* B2 ScCd: r2SCAN (remark: doubtful) electrical resistivity at 300 K 18.4 μΩ-cm
* hexagonal MoP (space group P-6m2), under 4 GPa: vdW-DF-C09 mean density of states in a window of roughly ±0.2 eV centred on EF 0.373 states/eV per atom, Fermi-surface average of vF 6.439 10⁵ m/s
* AlB2-type ScB2, under 15 GPa: PBEsol (remark: without LO-TO splitting) ω_max(Γ) 846 cm-1
* HfSiC2 (space group R3m): LDA calculated bandgap energy 1.18 eV
* InN, uniaxially strained by -1% along [0001]: PBEsol avg. transverse strain εT 0.286 %
* antifluorite Li2Se, under 6 GPa: PW91 me* 0.36 m_e
* cubic HfTi3Ni4Sn4 (space group P-43m): PET-OMAD-S (machine-learned potential) G_VRH 69.91 GPa, polycrystalline Young's modulus (Hill) 177.9 GPa, highest zone-center phonon frequency of the computed cell 261.5 cm-1, excess enthalpy over a mechanical mixture of F-43m HfNiSn and F-43m TiNiSn 7.543 meV per atom, ν (Hill average) 0.272, longitudinal acoustic velocity (polycrystalline average) 5.198 km s⁻¹
* tetragonal GaBP2 (space group P-4m2): PBEsol highest zone-center phonon frequency of the computed cell 675.0 cm-1
* cubic InB3N4 (space group P-43m), -0.75% (001) biaxial strain: PBEsol+D3 (remark: doubtful) hole eff. mass (directional harmonic avg.) 1.054 m_e
* D022 NbAl3 (space group I4/mmm): vdW-DF-cx V/N 15.9 Å^3/atom
* trigonal Hf2ZrC3 (space group P-3m1), same cell size and shape as Hf2TiC3: PBEsol mean density of states in a window of roughly ±0.2 eV centred on EF 0.138 states/eV per atom
* hexagonal TiS (space group P-6m2): GFN1-xTB (tight binding) V/N 15.6 Å^3/atom [observed: TiS (R-3m): volume = 14.86 Å³/atom (diffraction)]